r2SCAN+rVV10 predicts that triclinic C$_{14}$H$_{8}$Mn$_{2}$N$_{12}$W in #2 has a cohesive energy with SOC of 5.33 eV per atom. As measured, FeBO3 (R-3c) has an ordered moment of 4.7 μB (for Fe, at 77 K). HSE06 predicts that monoclinic FeBO$_{3}$ in #14 has a largest magnitude of the magnetisation integrated over one Fe-centred atomic sphere of 3.91 Bohr magnetons. r²SCAN predicts that orthorhombic Cu$_{2}$MgCa in #62 has an atomic volume of 19.2 A^3/atom. r²SCAN predicts that orthorhombic AlMg$_{14}$CuO$_{16}$ in #47 has a C44 of 140 GPa, a C55 of 144 GPa and a C66 of 149 GPa. r²SCAN gives Rh3Bi2Se2 in C2/m a rhodium 4d density of states at the Fermi energy per eV per rhodium atom of 0.58, a bismuth 6s density of states at the Fermi energy per eV per bismuth atom of 0.018, a bismuth 6p density of states at the Fermi energy per eV per bismuth atom of 0.25 and a selenium 4p density of states at the Fermi energy per eV per selenium atom of 0.25. r²SCAN gives cubic AlRuCoTa in #216 a bulk modulus B of 228 GPa. r²SCAN predicts that orthorhombic CuRbH$_{2}$ in #70 has a bandgap pressure coefficient α$_{P}$ of 38.4 meV/GPa, a calculated change in band gap per unit volumetric strain of -0.82 eV, a calculated hydrostatic deformation potential of the lowest direct gap (dE/d ln V) of -0.84 eV and a bulk modulus (K) of 21.4 GPa. r2SCAN+U gives monoclinic GaFeLa$_{2}$O$_{6}$ in #14 a per-atom electron population of the occupied La(5d) states of 1.1, a normalized first moment of the occupied La 5d projected density of states about the VBM of -3.03 eV, a per-atom electron population of the occupied La(4f) states of 0.2, a normalized first moment of the occupied La 4f projected density of states about the VBM of -2.18 eV, a per-atom electron population of the occupied Fe(3d) states of 5.6 and a normalized first moment of the occupied Fe 3d projected density of states about the VBM of -5.80 eV.